| crystal | space group | system | functional | remark | result | measured |
|---|---|---|---|---|---|---|
| Os2 Si1 | Pnma | - | DFT (r2SCAN) | - | bulk modulus 333 GPa | - |
| Mg1 N2 Zr1 | I4_1/amd | - | DFT (r2SCAN) | - | shear modulus 143 GPa; Young's modulus 345 GPa | - |
| B2 Ba1 O7 Sb2 | P6_3/m | - | r2SCAN+rVV10 | - | volume 13.7 Å³/atom | - |
| HfWN2 | P-6m2 | - | DFT (r2SCAN) | - | formation energy -1.01 eV/atom | - |
| Ba1 O6 Sb2 | P-31m | - | DFT (r2SCAN) | - | hole mass in the heaviest direction 5.08 mₑ; holes' distance to the next band at their edge 0.22 eV; holes' least distance to the next band, among the states near their edge 0.01 eV; distance from the holes' edge to the other spin's 0.00 eV | - |
| Hf1 Si7 Zr16 | I422 | - | DFT (r2SCAN) | - | density 6.39 g/cm³; energy above competing phases 63 meV/atom; cohesive energy 6.08 eV/atom; states at Fermi level 0.77 per eV per atom | - |
| Eu2 Pr1(001) surface | I4/mmm | - | DFT (r2SCAN) | on (001), next to Eu and Pr | energy of H2's fragments side by side in r2SCAN -1.86 eV | - |
| Ba2 O3 Zn1(010) surface | C2/c | - | r2SCAN+rVV10 | - | ionization potential 2.43 eV | - |
| Er1 P1 Rh1(201) surface | Pnma | - | DFT (r2SCAN) | - | work function 3.59 eV | - |
| O3 Rb1 | P2_1 | - | DFT (r2SCAN) | - | density 3.14 g/cm³; energy above competing phases 51 meV/atom; cohesive energy 2.95 eV/atom | - |
| Ge1 Hf1 S1 | P4/nmm | - | DFT (r2SCAN) | - | volume 17.4 Å³/atom | volume = 17.25 Å³/atom (diffraction) |
| Ca1 Cu3 Mn3 O12 Ru1 | R-3 | - | DFT (r2SCAN) | - | bulk modulus 200 GPa | - |
| N6 W5 | P6_3/mcm | neutral V_N center | DFT (r2SCAN) | - | change of the net moment by a vacancy 0.00 μB | - |
| B1 Pt1(01-12) surface | R-3m | - | RPBE | - | adsorption energy of H by RPBE -0.45 eV; adsorption energy of S by RPBE -0.638 eV; adsorption energy of H less that of S by RPBE 0.19 eV | - |
| Ag1 Cu2 P1 Se4(001) surface | I-42m | - | DFT (r2SCAN) | - | surface energy 0.30 J/m2 | - |
| Ag1 In3 Sb2 Te2 | P-4m2 | Cl_i center | the study of a defect (r2SCAN+rVV10, against HSE06's band edges) | - | defect's formation energy in mid-gap, under the growth that favours it 1.84 eV; interstitial's formation energy in mid-gap, from its element 0.03 eV | - |